| Compound | Space group | Case | Functional | Mean atomic volume [Å³/atom] | observed |
|---|---|---|---|---|---|
| TiNbO4 | Cmmm | - | optB88-vdW+U | 11 | - |
| CSi7 | R3 | - | PET-OMAD-S (machine-learned potential) | 15 | - |
| NbTa2 | P-3m1 | - | GGA-PBEsol | 18 | - |
| L21 LaAg2In | - | +0.75% biaxial strain in the (110) plane | GGA-PBE | 24 | unstrained LaAg2In (Fm-3m): volume = 22.90 Å³/atom (diffraction) |
| Y3Ni6Si2 | Im-3m | - | SevenNet-0 (machine-learned potential) | 15 | - |
| SnSi2Ge3 | P3m1 | - | GFN1-xTB (tight binding) | 25 | - |
| ordered In0.5Ga0.5AlO3 | R3 | -1% uniaxial strain along [0001] | GGA-PBEsol | 10 | - |
| H2CoO2 | P-3m1 | -1.5% biaxial strain in the (0001) plane | r²SCAN+rVV10 | 7 | - |
| Ir2PtNiSi4 | Pm | -2% biaxial strain in the (100) plane | SevenNet-0 (machine-learned potential) | 14 | - |
| c-boron nitride | - | - | CHGNet 0.3.0 (machine-learned potential) | 6 | volume = 5.91 Å³/atom (diffraction) |
| zinc-blende aluminium phosphide | F-43m | +1.2% biaxial strain in the (110) plane | GFN1-xTB (tight binding) | 22 | - |
| C15 LaNi2 | Fd-3m | - | GGA-PBEsol | 16 | volume = 16.56 Å³/atom (diffraction) |